DFT results

With r²SCAN, we obtain for Sr<sub>2</sub>MgPd<sub>4</sub>Si<sub>3</sub> in P-4m2, no. 115 an atomic volume of 19 Å^3/atom.

Calculations on RbNaRu<sub>2</sub>O<sub>8</sub> in P2/c, no. 13 with r²SCAN yield an atomic volume of 17 Å^3/atom.

Calculations on Rb<sub>5</sub>NaO<sub>2</sub>Se in P4/mmm, no. 123 with r2SCAN+rVV10 yield an atomic volume of 33 Å^3/atom.

Calculations on Cu2PdF8 in C2/m with r2SCAN+rVV10 yield an atomic volume of 12 Å^3/atom.

Calculations on Sr2Ni5Cu12 in R-3m with r²SCAN yield an atomic volume of 14 Å^3/atom.

Calculations on SrCaNi<sub>8</sub>Sn<sub>4</sub> in I422, no. 97 with r²SCAN yield an atomic volume of 17 Å^3/atom.

Calculations on Zr4Os2N in Fd-3m with r²SCAN yield an atomic volume of 17 Å^3/atom.

Calculations on BaPt<sub>3</sub>Ga<sub>4</sub> in P4/mmm, no. 123 with r²SCAN yield an atomic volume of 20 Å^3/atom.

Calculations on Fr<sub>2</sub>AgAsBr<sub>6</sub> in Fm-3m, no. 225 with r2SCAN+rVV10 yield an atomic volume of 32 Å^3/atom.

Calculations on Y<sub>4</sub>Al<sub>5</sub>Si<sub>2</sub> in P2/m, no. 10 with r²SCAN yield an atomic volume of 22 Å^3/atom.

With r2SCAN+rVV10, we obtain for Cs<sub>2</sub>TlPbBr<sub>6</sub> in P2<sub>1</sub>/c, no. 14 an atomic volume of 38 Å^3/atom.

With r2SCAN+U, we obtain for Mg<sub>14</sub>CoCrO<sub>16</sub> in Pmmm, no. 47 an atomic volume of 9 Å^3/atom.

Calculations on Ta<sub>2</sub>Ir<sub>2</sub>Au in P4/mbm, no. 127 with r²SCAN yield an atomic volume of 17 Å^3/atom.

Calculations on anatase-type ZrO<sub>2</sub> in I4<sub>1</sub>/amd, no. 141 with r²SCAN yield an atomic volume of 14 Å^3/atom. Experimentally, ZrO2 (P21/c) has a volume of 11.74 Å³/atom (diffraction).

With r²SCAN, we obtain for Fe<sub>15</sub>GaGe<sub>4</sub> in P4/mmm, no. 123 an atomic volume of 12 Å^3/atom.

With r²SCAN, we obtain for MnCuAu<sub>14</sub> in Amm2, no. 38 an atomic volume of 17 Å^3/atom.